Computed values

compound	space group	theory	volume per atom [Å^3/atom]	experimental value
Pb2Cd2Ba	No. 139	r2SCAN+rVV10	30.9	-
NbBa3N3	No. 176	DFT-PBEsol	23.8	-
CdRb2SiO4	No. 4	DFT-r2SCAN	16.9	CdRb2SiO4 (C2221): volume = 16.46 Å³/atom (diffraction)
Pt2InS3	P-3m1	DFT-r2SCAN	19.5	-
PdSb	No. 221	DFT-r2SCAN	19.5	PdSb (P63/mmc): volume = 20.10 Å³/atom (diffraction)
Nb3K2Br9	No. 12	r2SCAN+rVV10	28.9	-
Te3SeO8	No. 4	r2SCAN+rVV10	14.3	Te3SeO8 (P-1): volume = 14.64 Å³/atom (diffraction)
IrBO3	No. 167	DFT-r2SCAN	9.2	-
TlF	No. 57	r2SCAN+rVV10	20.4	volume = 21.68 Å³/atom (diffraction)
ScPS4	P4/nbm	r2SCAN+D4	20.9	-
SnSrSe2	No. 15	r2SCAN+rVV10	29.7	-
BiB3S6	No. 188	r2SCAN+rVV10	24.1	-
BiNaF6	No. 148	DFT-r2SCAN	15.7	volume = 16.36 Å³/atom (diffraction)
HfNa2O3	No. 12	DFT-r2SCAN	12.2	-
BeNa2Cl4	No. 33	DFT-r2SCAN	23.6	-
Ni3FeH	No. 221	DFT-r2SCAN	9.1	-